Computed values

crystal & functional & volumetric mass density [g/cm³] & average nearest-neighbor distance [Å] & unit cell dimension a [Å] & average La-site bond length (2 nearest neighbors) [Å] & measured \\
\hline
antiperovskite La$_{3}$InN & DFT-PBEsol & 6.976 & 2.742 & 5.064 & 2.532 & density = 6.821 g/cm³ (cubic, calculated from X-ray lattice parameter), a = 5.128 Å \\